Formula	Symmetry	Method	Result	observed
NaLi2P	R3m	MACE-MPA-0 (machine-learned potential)	GH 19.80 GPa; Young's modulus E in the Hill approximation 49.11 GPa; elastic modulus C11 89.94 GPa; elastic modulus C12 24.10 GPa; elastic modulus C13 7.55 GPa; elastic modulus C33 45.96 GPa	-
BaCaGe2O6	Fm-3m	DFT-PBEsol	GH 122.4 GPa; Young's modulus E in the Hill approximation 297.9 GPa; elastic modulus C11 300.1 GPa; elastic modulus C12 112.9 GPa; elastic modulus C44 146.5 GPa; Poisson's ratio (Hill) 0.217	-
ordered Pd4Te0.5S0.5	P-4	PET-MAD-S 1.6 (machine-learned potential)	GH 36.48 GPa; Young's modulus E in the Hill approximation 100.6 GPa; Γ-point frequency of the computational cell's topmost phonon branch 261.8 cm⁻¹; ΔE_mix vs. P-421c Pd4S and P-421c Pd4Te 2.879 meV/atom; Poisson's ratio (Hill) 0.378; longitudinal sound velocity vl (polycrystalline) 4.226 km s⁻¹	-
TiAuGa	F-43m	PET-OMat-S (machine-learned potential)	GH 50.23 GPa; Young's modulus E in the Hill approximation 131.8 GPa; elastic modulus C11 159.6 GPa; elastic modulus C12 94.86 GPa; elastic modulus C44 67.48 GPa; Poisson's ratio (Hill) 0.311	-
ordered Mg0.25Zn0.25Cd0.5Te	Cm	revPBE0	GH 16.00 GPa; Young's modulus E in the Hill approximation 42.16 GPa; Γ-point frequency of the computational cell's topmost phonon branch 253.0 cm⁻¹; ΔE_mix vs. Cm MgCdTe2 and Cm ZnCdTe2 4.019 meV/atom; Poisson's ratio (Hill) 0.317; longitudinal sound velocity vl (polycrystalline) 3.442 km s⁻¹	-
ordered In0.25Ga0.75Sb0.25As0.75	Pm	MACE-MPA-0+D3(BJ) (machine-learned potential)	GH 28.34 GPa; Young's modulus E in the Hill approximation 73.51 GPa; Γ-point frequency of the computational cell's topmost phonon branch 248.4 cm⁻¹; ΔE_mix vs. Pm InGa3Sb4 and Pm InGa3As4 4.202 meV/atom; Poisson's ratio (Hill) 0.297; hardness (Vickers, empirical estimate) 4.280 GPa	-
HfAu4Ag	C2/m	SevenNet-0 (machine-learned potential)	GH 13.16 GPa; Young's modulus E in the Hill approximation 38.08 GPa; Poisson's ratio (Hill) 0.447; longitudinal sound velocity vl (polycrystalline) 2.931 km s⁻¹; transverse sound velocity vt of the polycrystalline aggregate 0.904 km s⁻¹; ΘD (elastic) 116.0 K	-
Ti2Ta2C3	C2/m	PET-OMat-S (machine-learned potential)	GH 117.8 GPa; Young's modulus E in the Hill approximation 298.9 GPa; Poisson's ratio (Hill) 0.269; longitudinal sound velocity vl (polycrystalline) 6.228 km s⁻¹; transverse sound velocity vt of the polycrystalline aggregate 3.501 km s⁻¹; ΘD (elastic) 504.0 K	-
La2AgIn3	P3m1	PET-MAD-S 1.6 (machine-learned potential)	GH 33.26 GPa; Young's modulus E in the Hill approximation 84.50 GPa; elastic modulus C11 118.1 GPa; elastic modulus C12 50.13 GPa; elastic modulus C13 43.25 GPa; elastic modulus C33 67.75 GPa	-
BaSrB2O5	P1	DFT-PBEsol	GH 25.81 GPa; Young's modulus E in the Hill approximation 68.97 GPa; Poisson's ratio (Hill) 0.336; longitudinal sound velocity vl (polycrystalline) 5.007 km s⁻¹; transverse sound velocity vt of the polycrystalline aggregate 2.487 km s⁻¹	-
ordered Ta2Si0.75Ge0.25	P422	MACE-MPA-0 (machine-learned potential)	GH 100.3 GPa; Young's modulus E in the Hill approximation 264.4 GPa; elastic modulus C11 384.6 GPa; elastic modulus C12 196.3 GPa; elastic modulus C13 182.9 GPa; elastic modulus C33 305.3 GPa	-
MnCr2S4	P-1	DFT-PBEsol	GH 44.90 GPa; Young's modulus E in the Hill approximation 106.4 GPa; Γ-point frequency of the computational cell's topmost phonon branch 368.3 cm⁻¹; maximum spin magnetic moment on a single atom 3.726 Bohr magnetons; Poisson's ratio (Hill) 0.185; longitudinal sound velocity vl (polycrystalline) 5.170 km s⁻¹	MnCr2S4 (Fd-3m): ordered moment = 4.7 μB (for Mn, at 4.2 K, by neutron diffraction)
Nb6VAl	Pm-3	PET-MAD-S 1.6 (machine-learned potential)	GH 41.04 GPa; Young's modulus E in the Hill approximation 112.2 GPa; elastic modulus C11 184.1 GPa; elastic modulus C12 119.5 GPa; elastic modulus C44 48.18 GPa; Poisson's ratio (Hill) 0.367	-
RbSrMg4	F-43m	DFT-PBEsol	GH 11.65 GPa; Young's modulus E in the Hill approximation 29.53 GPa; elastic modulus C11 35.14 GPa; elastic modulus C12 14.11 GPa; elastic modulus C44 12.48 GPa; unscreened plasma energy averaged over polarisation directions 3.871 eV	-
ZrTiWSi6	P2	PET-OMAD-S (machine-learned potential)	GH 109.7 GPa; Young's modulus E in the Hill approximation 266.6 GPa; Poisson's ratio (Hill) 0.215; longitudinal sound velocity vl (polycrystalline) 6.920 km s⁻¹; transverse sound velocity vt of the polycrystalline aggregate 4.167 km s⁻¹; ΘD (elastic) 564.5 K	-
MoSiSb	P4/nmm	PET-MAD-S 1.6 (machine-learned potential)	GH 66.31 GPa; Young's modulus E in the Hill approximation 171.2 GPa; elastic modulus C11 204.6 GPa; elastic modulus C12 143.2 GPa; elastic modulus C13 91.71 GPa; elastic modulus C33 182.1 GPa	-